Li3PS4 (space group I-42m), (100) surface, 5.5 Å film by DFT (PBEsol) => mean distance to the nearest neighbour 2.140 Å, distance between the film's outermost nuclei 4.976 Å, shortest distance between two atoms 2.000 Å
rhombohedral NaCrSe2 (space group #166) by SevenNet-0 (machine-learned potential) => volume 21 Å³ per atom [measured: volume 20.50 Å³/atom (300 K, diffraction)]
cubic Li2CdPd (space group #225), neutral antisite palladium on the cadmium sublattice, supercell size: 32 atoms, reference: pure elements by WC (remark: doubtful: it includes the strain energy of another functional's geometry) => defect formation energy -0.1 eV
antifluorite lithia(111) slab, film 16.0 angstroms in thickness by DFT (PBE) => electron affinity 1.0 eV